Computed values

- zirconium trisulfide (ZrS$_3$) (P2$_1$/m, monoclinic): rev-vdW-DF2 mean atomic volume 20.7 Å3/atom
- ZnSn$_2$PbTe$_4$ (P4mm, tetragonal): DFT (PBEsol) formation energy per atom -0.22 eV per atom
- Mn$_4$BC (P4/mbm, tetragonal): DFT (PBEsol) lowest ω$_{opt}$(Γ) (< 0 if imaginary) -52.20 1/cm
- zinc-blende mercury selenide (F$\bar{4}$3m, cubic): mBEEF mean atomic volume 29.6 Å3/atom; vs experiment: volume 27.98 Å³/atom (diffraction)